According to revTPSS, the Nb-W compound Nb3W (Pm-3n) has a density of electronic states g(E) within roughly 0.4 eV on either side of the Fermi level of 1.181 states/eV per atom and a mixing energy relative to W and Nb in the Pm-3n structure of 0.384 meV/atom. At the optPBE-vdW level, the Hf-Nb-V-In compound Hf6Nb2VIn3 (Cmmm) shows a density of electronic states g(E) within roughly 0.4 eV on either side of the Fermi level of 0.971 states/eV per atom and a DOS spin polarization near E_F of -12.27 %. According to r2SCAN, Ga6N2P3As (P3m1) (+1% biaxial strain parallel to (0001)) has a density of electronic states g(E) within roughly 0.4 eV on either side of the Fermi level of 0.047 states/eV per atom, an energy difference ΔE with respect to the unstrained lattice of 2.313 meV/atom and a ⟨σ_∥⟩ (tension positive) of 2.067 GPa. According to PBEsol, the cobalt nickel boride CoNiB (Fmmm) has a density of electronic states g(E) within roughly 0.4 eV on either side of the Fermi level of 0.957 states/eV per atom, a DOS spin polarization near E_F of -16.71 % and a maximum local spin moment of 0.610 Bohr magnetons. According to r2SCAN, Nb4Ni4Si3Ge (I4mm) has a density of electronic states g(E) within roughly 0.4 eV on either side of the Fermi level of 0.674 states/eV per atom, a frequency of the highest optical mode at Γ in the computed cell of 403.9 cm^-1 and a mixing energy relative to NbNiSi and NbNiGe in the P4/nmm structure of 1.477 meV/atom. At the PBEsol level, InSb-IV (Cmcm) (+1.2% uniaxial strain along [001]) shows a density of electronic states g(E) within roughly 0.4 eV on either side of the Fermi level of 0.378 states/eV per atom, an energy difference ΔE with respect to the unstrained lattice of 0.900 meV/atom and a stress along the uniaxial loading direction (positive for tension) of 0.741 GPa. At the vdW-DF-cx level, the niobium telluride NbTe (P-6m2) shows a density of electronic states g(E) within roughly 0.4 eV on either side of the Fermi level of 0.696 states/eV per atom. According to optB88-vdW, the Co-Rh-Pt compound Co8RhPt (P4/m) has a density of electronic states g(E) within roughly 0.4 eV on either side of the Fermi level of 1.293 states/eV per atom, a DOS spin polarization near E_F of -51.48 % and a maximum local spin moment of 1.705 Bohr magnetons. According to r²SCAN+rVV10, Zr4S2Se5Te (P3m1) (cell parameters taken from Sn4S2Se5Te) has a density of electronic states g(E) within roughly 0.4 eV on either side of the Fermi level of 0.201 states/eV per atom. At the PBEsol level, InB2AlP4 (Pm) shows a density of electronic states g(E) within roughly 0.4 eV on either side of the Fermi level of 0.085 states/eV per atom, a G_VRH of 56.96 GPa, an E_VRH of 142.6 GPa, a frequency of the highest optical mode at Γ in the computed cell of 717.2 cm^-1, an isotropic Poisson ratio (VRH) of 0.252 and an empirically estimated Vickers hardness of 8.600 GPa. According to PBEsol, In2Ga2SbAs3 (P4mm) has a density of electronic states g(E) within roughly 0.4 eV on either side of the Fermi level of 0.364 states/eV per atom and a frequency of the highest optical mode at Γ in the computed cell of 217.3 cm^-1. According to PBEsol+SOC, cubic spinel MgV2O4 (+1.6% uniaxial strain parallel to [001]) (remark: not the ground state) has a density of electronic states g(E) within roughly 0.4 eV on either side of the Fermi level of 0.644 states/eV per atom, a maximum local spin moment of 1.748 Bohr magnetons and a largest single-atom μ_orb (magnitude) of 0.038 Bohr magnetons. Measurements on MgV2O4 (Fd-3m) find an ordered moment of 0.47 μB (for V, the component along c, at a low temperature, by neutron diffraction, on a single crystal). At the vdW-DF2 level, the Mg-Zr compound MgZr3 (Fmmm) shows a density of electronic states g(E) within roughly 0.4 eV on either side of the Fermi level of 1.091 states/eV per atom. According to WC, the lanthanum gallium tin germanide La4Ga2Sn3Ge3 (C2) has a density of electronic states g(E) within roughly 0.4 eV on either side of the Fermi level of 0.478 states/eV per atom. At the r2SCAN level, Zr2Pt2S2Te5Se (Cm) shows a density of electronic states g(E) within roughly 0.4 eV on either side of the Fermi level of 0.234 states/eV per atom. At the r2SCAN level, the tungsten sulfide WS3 (P6/mmm) shows a density of electronic states g(E) within roughly 0.4 eV on either side of the Fermi level of 0.465 states/eV per atom and a frequency of the highest optical mode at Γ in the computed cell of 461.9 cm^-1. At the PBEsol level, the Pd-Cu-Au-Zn compound Pd6CuAu2Zn3 (Cmmm) (P = 10 GPa) shows a density of electronic states g(E) within roughly 0.4 eV on either side of the Fermi level of 0.284 states/eV per atom. At the r2SCAN level, the iridium cobalt nickel germanide Ir2CoNiGe8 (I4/mmm) shows a density of electronic states g(E) within roughly 0.4 eV on either side of the Fermi level of 0.300 states/eV per atom, a frequency of the highest optical mode at Γ in the computed cell of 238.6 cm^-1 and a mixing energy relative to IrCoGe4 and IrNiGe4 in the P4/mmm structure of -5.387 meV/atom. At the HSEsol level, the Mg-La-Ag-Au compound Mg6La4AgAu (Fmm2) shows a density of electronic states g(E) within roughly 0.4 eV on either side of the Fermi level of 0.660 states/eV per atom. At the r2SCAN level, the Sr-Ir-Zn compound Sr2IrZn (Cm) shows a density of electronic states g(E) within roughly 0.4 eV on either side of the Fermi level of 0.564 states/eV per atom. At the rVV10 level, TaWMo2S8 (P3m1) (on the lattice of TaWV2S8) shows a density of electronic states g(E) within roughly 0.4 eV on either side of the Fermi level of 0.191 states/eV per atom. At the HSE12s level, the Fe-Co-Ni compound Fe8Co3Ni (C2/m) shows a density of electronic states g(E) within roughly 0.4 eV on either side of the Fermi level of 0.233 states/eV per atom, a DOS spin polarization near E_F of -2.04 % and a maximum local spin moment of 3.496 Bohr magnetons. At the LDA level, the Nb-Au compound Nb4Au (Fmmm) shows a density of electronic states g(E) within roughly 0.4 eV on either side of the Fermi level of 0.939 states/eV per atom. At the HSEsol level, WC-type NbN (P-6m2) shows a density of electronic states g(E) within roughly 0.4 eV on either side of the Fermi level of 0.058 states/eV per atom. At the HSE06 level, the molybdenum niobium nitride MoNb5N6 (P-62m) shows a density of electronic states g(E) within roughly 0.4 eV on either side of the Fermi level of 0.137 states/eV per atom. At the LDA (VWN) level, the Sc-Au-Cu-Ag compound Sc2Au2CuAg (I4/mmm) shows a density of electronic states g(E) within roughly 0.4 eV on either side of the Fermi level of 0.382 states/eV per atom. At the HSE06 level, the vanadium molybdenum phosphide VMoP2 (Pmm2) (SL with (m, n) = (1, 1)) shows a density of electronic states g(E) within roughly 0.4 eV on either side of the Fermi level of 0.419 states/eV per atom. According to rMS-RPBEl, the cadmium mercury oxide Cd3HgO4 (Pm-3m) has a density of electronic states g(E) within roughly 0.4 eV on either side of the Fermi level of 0.111 states/eV per atom and a mixing energy relative to CdO and HgO in the Fm-3m structure of 1.184 meV/atom. At the r²SCAN-L level, Mg3LaAl8 (P3m1) shows a density of electronic states g(E) within roughly 0.4 eV on either side of the Fermi level of 0.418 states/eV per atom. At the OFR2 level, Ti4Si3GeS4 (I-42m) shows a density of electronic states g(E) within roughly 0.4 eV on either side of the Fermi level of 0.255 states/eV per atom. At the r²SCAN+SOC level, Ag10PtAu (Fmmm) shows a density of electronic states g(E) within roughly 0.4 eV on either side of the Fermi level of 0.271 states/eV per atom. According to PBEsol, the tin silicide Sn5Si7 (Cm) has a density of electronic states g(E) within roughly 0.4 eV on either side of the Fermi level of 0.134 states/eV per atom.